Compound  Space group  System  Theory  Remark  Result  measured
ScIn3O4Cl2Br2  Fmm2, #42  -  r²SCAN+D3(BJ)  doubtful  hole effective mass (harmonic mean over directions) 1.694 m0  -
Mg3BeN2O  P4/mmm, #123  -  PBEsol  -  static dielectric constant 12.1  -
Sn5S2Se2Te  R3m  -1.2% biaxial strain in the (10-10) plane  PET-OMat-S (machine-learned potential)  without LO-TO splitting  highest Γ-point phonon frequency 217 cm^-1  -
KGaPH  P3m1, #156  -  r²SCAN+D4  without LO-TO splitting  highest Γ-point phonon frequency 1629 cm^-1  -
BTe  P-3m1  -  HSE06+D3(BJ)  -  calculated minimum direct band gap 3.372 eV  -
MgBePH  P3m1, #156  -  MACE-MPA-0 (machine-learned potential)  without LO-TO splitting  highest Γ-point phonon frequency 1411 cm^-1  -
SnHfSiGeO7  P1, #1  [001] axis strained uniaxially by -2.4%  r2SCAN  -  maximum first-shell O–neighbour separation r_max 1.770 Å; avg. transverse strain εT 0.629 %  -
SbNbO4  Cmc21, #36  -1.6% biaxial strain parallel to (001)  PET-MAD-S 1.6+D3(BJ) (machine-learned potential)  -  atomic volume 13.5 Å³ per atom  unstrained SbNbO4 (Pna21): volume 13.47 Å³/atom (diffraction)
hcp elemental magnesium  -  [11-20] axis strained uniaxially by -2.4%  EAM (force field)  -  atomic volume 22.4 Å³ per atom  unstrained Mg (P63/mmc): volume 23.24 Å³/atom (diffraction)
InTaO4 (indium orthotantalate)  F-43m, #216  -  OFR2  -  formation energy -2.15 eV per atom  -
HgSiSe  Pmn21, #31  -  r2SCAN  -  highest Γ-point phonon frequency of the simulation cell 308.9 cm^-1  -
HfZrInAl  P4mm, #99  -  HSEsol  without LO-TO splitting  highest Γ-point phonon frequency 306 cm^-1  -
LaPdSi  I41md, #109  [110] axis strained uniaxially by +1.5%  PBEsol  -  atomic volume 21.8 Å³ per atom  -
TaTe4  P4/mcc  -  LDA  -  lowest Γ-point phonon frequency excluding acoustic modes (imaginary reported as negative) 38.21 cm^-1  -
Zr2PtS6  P-3m1, #164  [1-100] axis strained uniaxially by +2%  HSE06+D3  -  avg. transverse strain εT -0.427 %  -
Cd2As2O7 (cadmium diarsenate)  C2/c, #15  -  HISS+SOC  -  atomic volume 13.6 Å³ per atom  Cd2As2O7 (C2/m): volume 13.55 Å³/atom (293 K, diffraction)